First-principles data

With r2SCAN, we obtain for Ni12AlSi3 (P4/mmm) (+1.5% uniaxial strain along [001]) an average volume per atom of 10.6 A^3/atom.
With rVV10, we obtain for CS2 (P42/mnm) an average volume per atom of 25.8 A^3/atom.
With mBEEF, we obtain for Ba2Rh2Zn (R-3m) (+1.6% biaxial strain in the (10-10) plane) an average volume per atom of 34.4 A^3/atom.
Calculations on LaYScAlO6 (R3, no. 146) (+1.6% biaxial strain parallel to (0001)) with PBEsol yield an average volume per atom of 11.9 A^3/atom.
Calculations on B2F3I3 (P-6) (at 1 GPa) with HSE06+D3 yield an average volume per atom of 27.0 A^3/atom.
With LDA, we obtain for NiAs-type IrSn (-0.75% biaxial strain parallel to (11-20)) an average volume per atom of 18.9 A^3/atom. In experiments on unstrained IrSn (P63/mmc), the volume is 19.05 Å³/atom (diffraction).
Calculations on Ru4AgGa5 (P4/mmm, no. 123) with r2SCAN yield an average volume per atom of 14.1 A^3/atom.
With LDA, we obtain for zinc-blende mercury oxide an average volume per atom of 17.2 A^3/atom. In the lab, HgO (Imm2) shows a volume of 16.13 Å³/atom (diffraction).